Simulation summary

## gamma-Sr$_2$GeSe$_4$
HSE06 hybrid DFT results
theoretical bandgap: 2.70 eV
measured: band gap = 2.0 eV (optical)

## Sc$_6$AsSe$_5$ [C2/m, no. 12]
r2SCAN meta-GGA results
formation energy from the elements: -1.80 eV per atom

## SrCoRuO3(O2) [P21/c]
r²SCAN+U results
atomic volume: 12.3 Å3/atom

## intermetallic HfNb$_2$Mo [Immm, no. 71]
r2SCAN meta-GGA results
ρ: 10.48 g/cc
energy above the convex hull of competing phases: 20 meV per atom
cohesive energy of the solid: 6.27 eV per atom
N(E$_F$): 1.02 per eV per atom

## antiperovskite La$_3$InN [Pm$\bar{3}$m, no. 221]
r2SCAN meta-GGA results
bulk elastic modulus: 69 GPa

## Cu2O [Pn-3m]
perturbation theory (r²SCAN) results
clamped-ion permittivity ε$_∞$ used for AMSET transport calculations: 8.3

## chalcopyrite BeSnP$_2$
a thermal average over PBEsol's bands (fitted to HSE06's, with spin-orbit coupling) results
m*$_h$,cond (HSE06 bands): 0.415 m_0

## Na3InF6 [P21/c]
HSE06 hybrid DFT results
theoretical bandgap: 7.57 eV

## copper aluminum telluride CuAlTe$_2$ [I$\bar{4}$2d, no. 122]
HSE06 hybrid DFT results
theoretical E$_g$^dir: 2.27 eV
measured: band gap = 2.06 eV

## Ba$_3$Si$_4$P$_6$ [P2$_1$/m, no. 11]
r2SCAN meta-GGA results
atomic volume: 24.4 Å3/atom
measured: volume = 23.99 Å³/atom (diffraction)

## MgCN$_2$ [R$\bar{3}$m, no. 166]
r²SCAN with independent particles and HSE06's gap, at long wavelengths results
IPA birefringence Δn(0) in the static limit: 0.701
index of refraction n(λ → ∞) at the independent-particle level: 1.88

## ordered InAs$_{0.75}$P$_{0.25}$ [P$\bar{4}$3m, no. 215]
r²SCAN+rVV10 results
ρ: 5.41 g/cc
energy above the convex hull of competing phases: 3 meV per atom
cohesive energy of the solid: 3.26 eV per atom

## zinc-blende BePo [F-43m]
Boltzmann equation in r²SCAN results
proportion of κ$_L$ due to wave-like phonon tunnelling at 300 K (Boltzmann equation, r2SCAN): 0.00 %
lattice thermal conductivity anisotropy ratio κ$_{max}$/κ$_{min}$ at 300 K (BTE, r2SCAN): 1.00
lattice thermal conductivity along the least conductive direction at 300 K (BTE, r2SCAN): 49.22 W/(m K)
mean relative phonon linewidth at 300 K (BTE, r2SCAN): 0.60 %
avg. lattice thermal conductivity (LTC) at 300 K with the r2SCAN meta-GGA: 49.0 W/(m K)

## Cu$_2$Co(AsO$_4$)$_2$ [P$\bar{1}$, no. 2]
r²SCAN+U results
formation energy from the elements: -1.23 eV per atom

## strontium aluminum oxide Sr$_4$Al$_6$O$_{13}$ [I$\bar{4}$3m, no. 217]
r²SCAN+rVV10 results
bulk elastic modulus: 94 GPa

## tantalum manganese silicide TaMnSi [P$\bar{6}$2m, no. 189]
r2SCAN meta-GGA results
atomic volume: 14.0 Å3/atom

## intermetallic Sc$_3$Pd$_5$ [Cmcm, no. 63]
r2SCAN meta-GGA results
atomic volume: 16.9 Å3/atom

## Li2CuAs [P63/mmc]
r2SCAN meta-GGA results
shear modulus μ: 42 GPa
Young's modulus of elasticity: 100 GPa

## Cu2GaAlTe4 [I-4]
derived from AMSET without the carriers' screening of phonons (r²SCAN's bands fitted to HSE06's, with spin-orbit coupling), and from the phonons' Boltzmann equation (r²SCAN+rVV10) results
p-type zT_max at 600 K with κ$_{lat}$ extrapolated from 300 K: 0.242

## Dy6NpO12 [R-3]
r2SCAN meta-GGA results
ρ: 8.80 g/cc
energy above the convex hull of competing phases: -69 meV per atom

## intermetallic Sc$_2$Pt$_4$Al$_3$ [Cmce, no. 64], (101) surface plane
r2SCAN meta-GGA results
γ$_{surf}$: 1.62 J m⁻²

## CdGe$_2$I$_6$ [P$\bar{3}$1m, no. 162]
r²SCAN+rVV10, averaged at 300 K results
⟨m$_h$*⟩: 1.30 m_0

## CdAl$_4$As$_4$Se [Cm, no. 8], temperature: 300
r²SCAN+rVV10 results
max. principal κ$_L$ (300 K, BTE, r2SCAN): 14.13 W/(m K)
isotopically pure average lattice thermal conductivity at 300 K (r2SCAN, BTE): 11.01 W/(m K)
four-phonon scattering fraction for heat-carrying modes at 300 K from the Boltzmann transport equation with r2SCAN: 13.0 %
phonon MFP at 50% of cumulative κ$_L$ at 300 K from the Boltzmann transport equation with r2SCAN: 136.6 nm
phononic thermal conductivity κ$_{ph}$ parallel to the crystallographic a axis at 300 K from the BTE at the r2SCAN level: 9.33 W/(m K)
BTE-calculated b-direction phonon thermal conductivity κ$_{ph}$ at 300 K in r2SCAN: 14.13 W/(m K)

## BaLaGaO4 [P212121]
r2SCAN meta-GGA results
atomic volume: 15.4 Å3/atom
measured: volume = 15.42 Å³/atom (diffraction)

## Ti$_2$GeH [P6$_3$/mmc, no. 194]
r2SCAN meta-GGA results
bulk elastic modulus: 136 GPa

## Ca$_2$Co$_2$GeN [Immm, no. 71], (001) surface plane
r2SCAN meta-GGA results
γ$_{surf}$: 0.92 J m⁻²

## silver selenide AgSe$_2$ [Pa$\bar{3}$, no. 205]
r²SCAN+rVV10 results
formation energy from the elements: -0.09 eV per atom

## hafnium antimonide HfSb [Cmcm, no. 63]
r²SCAN, from the optical spectrum results
plasma frequency ω$_p$ of the free electrons: 2.40 eV

## cesium thallium calcium oxide CsTlCaO$_3$ [Cmcm, no. 63]
DD-r²SCANH with spin-orbit coupling results
theoretical bandgap: 4.42 eV

## Ba4PtO6 [R-3c]
Boltzmann equation in the hybrid HSE06 results
fractional contribution of the wave-like channel to κ$_{ph}$ at T = 300 K (BTE, HSE06 force constants): 12.69 %
anisotropy factor κ$_{lat}$(max)/κ$_{lat}$(min) at T = 300 K from the BTE with the HSE06 hybrid functional: 1.20
κ$_L$ along the lowest-κ$_L$ direction (HSE06, 300 K): 2.43 W/(m K)
mean relative phonon linewidth at 300 K (BTE, HSE06): 2.22 %
average lattice thermal conductivity at 300 K from the Boltzmann transport equation (HSE06): 2.59 W/(m K)

## MgAl5O8 [F-43m]
r2SCAN meta-GGA results
net magnetization: 0.00 μB per atom

## wolframite-type ScTaO4 [P2/c]
HSE06 hybrid DFT results
theoretical bandgap: 5.86 eV